- monoclinic Ga<sub>6</sub>SbBi<sub>5</sub> (Cm), -3% [010] uniaxial strain: GGA-PBEsol a-axis lattice constant 14.81 Å, b 4.323 Å, cell length c 12.75 Å, density 7.148 g/cc, mean nearest-neighbour (NN) spacing 2.695 Å, smallest first-neighbour distance of bismuth 2.710 Å
- cubic TlCl (Fm-3m): GGA-PBE a-axis lattice constant 6.526 Å, density 5.731 g/cc, mean nearest-neighbour (NN) spacing 3.263 Å, smallest first-neighbour distance of chlorine 3.263 Å, distance from chlorine to the furthest atom in its first coordination sphere 3.263 Å; vs experimental value: density 6.37 g/cm³ (NaCl structure); TlCl (Fm-3m): a = 6.3 Å (film)
- orthorhombic Pd<sub>2</sub>GeSi (Pmn2<sub>1</sub>), (100)-plane biaxial strain: +2%: GGA-PBEsol a-axis lattice constant 3.359 Å, b 5.802 Å, cell length c 6.279 Å, density 8.510 g/cc, mean nearest-neighbour (NN) spacing 2.480 Å, smallest first-neighbour distance of silicon 2.439 Å
- tetragonal Na<sub>2</sub>MnZnSb<sub>2</sub> (P-4m2), (001)-plane biaxial strain: +2%: GGA-PBE a-axis lattice constant 4.506 Å, cell length c 7.427 Å, density 4.513 g/cc, mean nearest-neighbour (NN) spacing 2.939 Å, smallest first-neighbour distance of antimony 2.784 Å, distance from antimony to the furthest atom in its first coordination sphere 2.784 Å
- monoclinic ScInN<sub>2</sub> (C2/m): GGA-PBEsol a-axis lattice constant 10.70 Å, b 3.236 Å, cell length c 5.573 Å, density 6.546 g/cc, mean nearest-neighbour (NN) spacing 2.255 Å, angle β between the conventional lattice vectors a and c 99.21 degrees
- orthorhombic CsPrV<sub>2</sub>O<sub>7</sub> (Pmc2<sub>1</sub>): PBE+U a-axis lattice constant 10.91 Å, b 5.378 Å, cell length c 5.395 Å
- SnSSe, two-dimensional crystal: LDA a-axis lattice constant 3.698 Å, mean nearest-neighbour (NN) spacing 2.610 Å, vertical distance between the top and bottom atoms 3.051 Å
- tetragonal B<sub>2</sub>S<sub>2</sub>Te (I4<sub>1</sub>md), P = 1.5 GPa: GGA-PBE a-axis lattice constant 6.208 Å, cell length c 8.670 Å, density 4.240 g/cc, mean nearest-neighbour (NN) spacing 1.998 Å, smallest first-neighbour distance of tellurium 2.252 Å, distance from tellurium to the furthest atom in its first coordination sphere 2.252 Å
- Cd3SSeTe (P3m1, no. 156), -1% (11-20) biaxial strain: GGA-PBEsol a-axis lattice constant 4.315 Å, cell length c 10.56 Å, density 5.560 g/cc, mean nearest-neighbour (NN) spacing 2.599 Å, smallest first-neighbour distance of selenium 2.610 Å, distance from selenium to the furthest atom in its first coordination sphere 2.642 Å
- monoclinic TaNb<sub>3</sub>C<sub>2</sub>N<sub>2</sub> (Cm): LDA a-axis lattice constant 10.74 Å, b 3.607 Å, cell length c 6.305 Å, density 8.582 g/cc, mean nearest-neighbour (NN) spacing 2.078 Å, angle β between the conventional lattice vectors a and c 125.8 degrees
- trigonal WTiAl<sub>10</sub> (P312), -2% [0001] uniaxial strain: GGA-PBEsol a-axis lattice constant 4.928 Å, cell length c 8.779 Å, density 4.510 g/cc, mean nearest-neighbour (NN) spacing 2.728 Å, smallest first-neighbour distance of aluminum 2.716 Å, distance from aluminum to the furthest atom in its first coordination sphere 2.885 Å
- Mo2SSe3 (P2/m): r2SCAN+D3(BJ) a-axis lattice constant 5.656 Å, b 3.268 Å, cell length c 12.87 Å, density 6.436 g/cc, mean nearest-neighbour (NN) spacing 2.462 Å, angle β between the conventional lattice vectors a and c 90.48 degrees
- orthorhombic SnSiO<sub>4</sub> (C222<sub>1</sub>), (001)-plane biaxial strain: -2%: GGA-PBEsol a-axis lattice constant 7.047 Å, b 7.069 Å, cell length c 7.519 Å, density 3.738 g/cc, mean nearest-neighbour (NN) spacing 1.695 Å, smallest first-neighbour distance of oxygen 1.645 Å
- Se (Pm-3m), started as Pm-3m: PBE+D3(BJ) a-axis lattice constant 2.791 Å, density 6.029 g/cc, mean nearest-neighbour (NN) spacing 2.791 Å, minimum distance from Se to any other atom 2.791 Å; vs experimental value: Se (phase not stated): density 4.79 g/cm³ (given as specific gravity)
- monoclinic In<sub>4</sub>Ga<sub>3</sub>AlN<sub>8</sub> (Pm): GGA-PBE a-axis lattice constant 5.878 Å, b 3.377 Å, cell length c 11.03 Å, density 6.124 g/cc, mean nearest-neighbour (NN) spacing 2.002 Å, angle β between the conventional lattice vectors a and c 90.15 degrees
- tetragonal La<sub>2</sub>NiAlO<sub>6</sub> (P4/mmm): GGA-PBEsol a-axis lattice constant 3.789 Å, cell length c 7.507 Å, density 7.079 g/cc, mean nearest-neighbour (NN) spacing 2.036 Å